Simulation summary

NbV5Ga2 intermetallic (space group P-4m2) by SevenNet-0 (machine-learned potential) => volume 14.4 Å³/atom
ordered W0.5Mo0.5S0.75Se1.25 (space group P3m1), Bi_W (next to 6 Se), 1 out of 6 by PET-OMat-S+D3(BJ) (machine-learned potential) => substitution energy 4.72 eV
ZrSi5C6 (space group R3), V_Si⁰ (site 3 of 3), simulation box of 24 atoms by DFT-PBE (remark: doubtful: the moment doesn't fit the electron count, so bands are partly filled on this k-mesh) => calculated gap between filled and empty levels 0.000 eV
tungsten germanide (WGe2) (space group I4/mmm), (001) surface, slab thickness = 12.4 Å by revPBE => work function 4.36 eV
Cs2PbSnBr2Cl4 (space group I4/mmm) by PET-MAD-S 1.6 (machine-learned potential) (remark: doubtful: the cell and its end members may not have kept one structure) => energy of mixing from Cs2PbSnBr6 and Cs2PbSnCl6 in the Fm-3m structure 2.378 meV/atom
zirconium molybdenum oxide (ZrMo2O8) (space group P-3m1), 2D form, thickness 1 layer by r²SCAN+D3(BJ) => energy of formation -2.49 eV/atom
Ti4CN (space group Cmmm) by DFT-r2SCAN => density of states within about 0.2 eV of the Fermi level 0.524 states/eV per atom
ordered MgSn0.5Si0.5N2 (space group I-4), (100) surface, slab thickness = 4.7 Å by DFT-PBE => electron affinity 3.68 eV
LiAg2Zn intermetallic (space group Fm-3m) by DFT-PBEsol => volume 14.9 Å³/atom
HfCu intermetallic (space group Pm-3m), (110) surface, slab thickness = 4.5 Å by PET-MAD-S 1.6 (machine-learned potential) => surface energy 1.85 J/m2
ilmenite CoTiO3 by r²SCAN+rVV10 => calculated band gap 0.95 eV; vs measured: band gap = 2.36 eV (powder, UV-vis absorption)
ordered GaSe0.5S0.5 (space group R3m), 2D form, 2 layers thick by PBE+D3(BJ) => mean distance to the nearest neighbour 2.409 Å, height between the outermost atoms 12.55 Å, mean spacing of the layers 7.832 Å
ordered ScTa0.5Nb0.5O4 (space group I-4) by DFT-r2SCAN (remark: doubtful: the cell and its end members may not have kept one structure) => energy of mixing from ScTaO4 and ScNbO4 in the I41/a structure 0.190 meV/atom
B2AsSb (space group R3m), (11-20) surface, slab thickness = 5.3 Å by DFT (LDA) => work function 5.49 eV
WO3 (space group P-421m), neutral O interstitial, 32-atom cell by DFT-PBE => net spin moment of the cell 2 μB, largest spin moment on one atom 1.743 μB
AlBNAs (space group Cm), (010) surface, slab thickness = 6.6 Å by DFT-PBEsol => calculated band gap 0.93 eV
silver copper bromide (AgCuBr2) (space group R3m) by DFT-PBE => elastic constant C13 29.62 GPa, elastic constant C33 57.01 GPa, elastic constant C44 3.18 GPa, Poisson's ratio (Hill average) 0.431, longitudinal speed of sound in a polycrystal 2.816 km/s, transverse speed of sound in a polycrystal 0.978 km/s
ordered CuIn0.5Al0.5O2 (space group R-3m), (11-20) surface, slab thickness = 6.1 Å by RPBE+D3 (remark: doubtful: it includes the strain energy of another functional's geometry) => surface energy 0.92 J/m2
MoSeTe (space group P-3m1), sheet, 2 layers by DFT (LDA) => electron affinity 4.68 eV
AsP3Nb4O16 (space group P1) by SevenNet-0 (machine-learned potential) => transverse speed of sound in a polycrystal 2.742 km/s, elastic Debye temperature 376.9 K
vacancy-ordered double perovskite Cs2PtBr6 by SevenNet-0 (machine-learned potential) => volume 36.8 Å³/atom
Y2ScAlO6 (space group P-6m2), (11-20) surface, 7.0 Å film by HSE03 => electron affinity 1.61 eV
HfSSe (space group P-3m1), V_Se⁰, 24-atom cell, chemical potentials of the pure elements by PET-OMat-S+D3(BJ) (machine-learned potential) => defect formation energy 3.48 eV
titanium carbide (Ti8C5) (space group R-3m), V_Ti⁰ (3-fold site), 26-atom host supercell, Ti-rich regime by TPSS (remark: doubtful: it includes the strain energy of another functional's geometry) => defect formation energy 4.82 eV
LiB2C4 (space group Amm2), (010) surface, slab thickness = 11.8 Å by RPBE => work function 5.77 eV
bismuth selenide (Bi2Se3) (space group Pnma), (010) surface, slab thickness = 8.2 Å by DFT-r2SCAN => calculated band gap 1.55 eV; vs measured: bulk Bi2Se3 (phase not stated): band gap = 0.3 eV (direct)
thorium iron rhenium boride (Th2FeReB8) (space group Amm2) by DFT-PBEsol => energy of formation -0.57 eV/atom
VAsBr (space group P3m1), 2D form, thickness 1 layer by PBE+D3(BJ) (remark: doubtful) => density of states within about 0.2 eV of the Fermi level 0.968 states/eV per atom, spin polarisation near the Fermi level 88.83 %, largest spin moment on one atom 0.890 μB
Ga2AlP3 (space group I-4m2), (100) surface, 5.8 Å film by DFT-PBEsol => calculated smallest direct gap 0.631 eV
cadmium manganese sulfide (CdMnS2) (space group Pmn2_1), (100) surface, slab thickness = 4.1 Å by DFT-PBE => mean distance to the nearest neighbour 2.376 Å, distance between the film's outermost nuclei 2.450 Å, shortest distance between two atoms 2.336 Å
magnesium zinc oxide (Mg4Zn3O7) (space group R3m) by DFT-PBE => energy of formation -2.11 eV/atom
hafnium tin sulfide (HfSn2S6) (space group C2/m) by PBE+D3(BJ) => hole mass (harmonic mean over directions) 0.546 m_e